{"compound": "Ta2W7", "space_group": "P-3m1", "method": "BLYP", "electronic density of states near the Fermi level (within about 0.2 eV) [states/eV per atom]": 0.383}
{"compound": "FePt₂Ga", "space_group": "I4/mmm, tetragonal", "system": "-1% strain applied along the [001] axis", "method": "WC", "electronic density of states near the Fermi level (within about 0.2 eV) [states/eV per atom]": 0.758, "mean Fermi speed [10⁵ m/s]": 3.115, "spin polarisation near the Fermi level [%]": -68.97, "largest atomic spin magnetic moment [μ_B]": 2.837, "total energy per atom referenced to zero strain [meV atom⁻¹]": 0.903, "uniaxial stress σ (positive in tension) [GPa]": -1.634}
{"compound": "TaMo₃", "space_group": "Immm, orthorhombic", "system": "uniaxially strained by +2% along [001], zero transverse strain", "method": "optB88-vdW", "electronic density of states near the Fermi level (within about 0.2 eV) [states/eV per atom]": 0.505, "mean Fermi speed [10⁵ m/s]": 7.213}
{"compound": "TaHfW₂", "space_group": "Fm-3m, cubic", "method": "HSEsol", "electronic density of states near the Fermi level (within about 0.2 eV) [states/eV per atom]": 0.887, "mean Fermi speed [10⁵ m/s]": 7.031}
{"compound": "Sc₂NbMo₃", "space_group": "R-3m, rhombohedral", "method": "mBEEF", "electronic density of states near the Fermi level (within about 0.2 eV) [states/eV per atom]": 1.241}
{"compound": "TiPdGe", "space_group": "P-62m, hexagonal", "method": "HSE12s", "electronic density of states near the Fermi level (within about 0.2 eV) [states/eV per atom]": 0.212}
{"compound": "ordered Nb₂In₀.₅Ga₀.₅C", "space_group": "P-6m2, hexagonal", "system": "(0001) in-plane biaxial strain of -2.4%, no out-of-plane cell relaxation", "method": "r2SCAN meta-GGA", "electronic density of states near the Fermi level (within about 0.2 eV) [states/eV per atom]": 0.411, "total energy per atom referenced to zero strain [meV atom⁻¹]": 23.19, "mean in-plane normal stress in the tension-positive convention [GPa]": -10.67}
{"compound": "LaSb", "space_group": "P4/mmm", "system": "on the lattice of PuSb", "method": "PBEsol+SOC", "electronic density of states near the Fermi level (within about 0.2 eV) [states/eV per atom]": 0.744}
{"compound": "Ru₂PtAgAl₆", "space_group": "Amm2, orthorhombic", "method": "r²SCAN+rVV10", "electronic density of states near the Fermi level (within about 0.2 eV) [states/eV per atom]": 0.130}
{"compound": "TiRuNi₃Si₃", "space_group": "Amm2, orthorhombic", "method": "GGA-PBEsol", "electronic density of states near the Fermi level (within about 0.2 eV) [states/eV per atom]": 0.532}
{"compound": "PtAu4In", "space_group": "P-6m2", "method": "r2SCAN meta-GGA", "electronic density of states near the Fermi level (within about 0.2 eV) [states/eV per atom]": 0.367}
{"compound": "LaCo2Zn2", "space_group": "I4/mmm", "method": "HSE06 hybrid DFT", "remark": "doubtful: a missing or small moment may come from starting with too little spin, or none", "electronic density of states near the Fermi level (within about 0.2 eV) [states/eV per atom]": 0.562, "C11 [GPa]": 78.09, "C12 [GPa]": 107.6, "C13 [GPa]": 83.43, "C33 [GPa]": 159.1, "C44 [GPa]": 37.62}
{"compound": "LuScSi", "space_group": "I4/mmm", "system": "-2% biaxial strain in the (001) plane", "method": "rMS-RPBEl", "electronic density of states near the Fermi level (within about 0.2 eV) [states/eV per atom]": 1.094, "total energy per atom referenced to zero strain [meV atom⁻¹]": 11.81, "mean in-plane normal stress in the tension-positive convention [GPa]": -3.753}
{"compound": "Ru3CoNiGa5", "space_group": "P4mm", "system": "at 8 GPa", "method": "GGA-PBEsol", "electronic density of states near the Fermi level (within about 0.2 eV) [states/eV per atom]": 0.572}
{"compound": "Fe₃GaTl₂", "space_group": "P4/mmm, tetragonal", "method": "MS-PBEl", "remark": "doubtful", "electronic density of states near the Fermi level (within about 0.2 eV) [states/eV per atom]": 0.850, "spin polarisation near the Fermi level [%]": -64.15}
{"compound": "Ir₃Al", "space_group": "I4/mcm, tetragonal", "system": "at 15 gigapascals", "method": "LAK", "electronic density of states near the Fermi level (within about 0.2 eV) [states/eV per atom]": 0.612}
{"compound": "Hf₃GaC", "space_group": "Pm-3m, cubic", "method": "r2SCAN meta-GGA", "electronic density of states near the Fermi level (within about 0.2 eV) [states/eV per atom]": 0.434, "G_Hill [GPa]": 80.75, "Hill Young's modulus EH [GPa]": 206.7, "C12 [GPa]": 79.38, "C44 [GPa]": 63.28, "Hill-averaged Poisson ratio": 0.280}
{"compound": "MoNi₃Si₅", "space_group": "P3m1, trigonal", "method": "GGA-PBEsol", "electronic density of states near the Fermi level (within about 0.2 eV) [states/eV per atom]": 0.387}
{"compound": "double perovskite Ba₂NiOsO₆", "method": "GGA-PBEsol", "remark": "doubtful", "electronic density of states near the Fermi level (within about 0.2 eV) [states/eV per atom]": 0.592, "largest atomic spin magnetic moment [μ_B]": 1.575, "observed": "ordered moment = 2.13 μB (for Ni, 5 K, neutron powder diffraction in 45 kOe)"}
{"compound": "FePd₂Ni", "space_group": "P2/m, monoclinic", "system": "at 12 gigapascals", "method": "GGA-PBEsol", "electronic density of states near the Fermi level (within about 0.2 eV) [states/eV per atom]": 0.940, "mean Fermi speed [10⁵ m/s]": 3.091, "spin polarisation near the Fermi level [%]": -68.74, "largest atomic spin magnetic moment [μ_B]": 2.924}
{"compound": "MoReSe₄", "space_group": "P-6m2, hexagonal", "method": "rev-vdW-DF2", "electronic density of states near the Fermi level (within about 0.2 eV) [states/eV per atom]": 0.587, "spin polarisation near the Fermi level [%]": 10.31, "largest atomic spin magnetic moment [μ_B]": 0.302}
{"compound": "YPd₂Al", "space_group": "P6₃/mmc, hexagonal", "system": "under biaxial strain of -1% in the (0001) plane", "method": "WC", "electronic density of states near the Fermi level (within about 0.2 eV) [states/eV per atom]": 0.567}
{"compound": "ordered RbCdP₀.₅As₀.₅", "space_group": "P3m1, trigonal", "system": "in the unit cell of Rb₂Ge₂PAs", "method": "GGA-PBEsol", "electronic density of states near the Fermi level (within about 0.2 eV) [states/eV per atom]": 0.751, "C11 [GPa]": 4.15, "C12 [GPa]": 16.53, "C13 [GPa]": 45.92, "C33 [GPa]": 36.93, "C44 [GPa]": 1.34}
{"compound": "MgGa₆Al", "space_group": "P4/mmm, tetragonal", "system": "at 5 gigapascals", "method": "r2SCAN meta-GGA", "electronic density of states near the Fermi level (within about 0.2 eV) [states/eV per atom]": 0.336}